First-principles data

| Compound | Space group | System | measured | Functional | Result |
|---|---|---|---|---|---|
| cadmium mercury zinc sulfide CdHg2Zn2S5 | Imm2 | - | - | PET-OMAD-S (machine-learned potential) | formation energy -0.5 eV per atom |
| Pt4Cu intermetallic | I4/m | - | - | HISS | lowest optical phonon at the zone centre (negative if imaginary) 112.3 cm⁻¹ |
| chalcopyrite magnesium silicon diphosphide | - | - | volume 20.65 Å³/atom (diffraction) | hybrid DFT (HSE06) | volume 21 Å³ per atom |
| baddeleyite-type TiO2 | P21/c | - | TiO2 (anatase, I41/amd): smallest direct gap 3.98 eV (experiment quoted from earlier work) | DFT (PBEsol) | calculated smallest direct gap 2.312 eV |
| SnPbS2 | P-3m1 | - | SnPbS2 (teallite, Pnma): density 6.36 g/cm³ | DFT (r2SCAN) | density 6.224 g/cm³; mean distance to the nearest neighbour 2.953 Å; mean distance from Pb to its 12 nearest neighbours 3.462 Å |
| potassium tin hydride KSnH | Ama2 | (001) plane strained biaxially by -3%, remaining dimensions unchanged | - | DFT (r2SCAN) | calculated band gap 0.5 eV |
| SrYGa4 intermetallic | I-4m2 | - | - | r2SCAN+SOC | formation energy -0.6 eV per atom |
| strontium dioxide | Cmcm | - | - | DFT (r2SCAN) | calculated smallest direct gap 3.312 eV |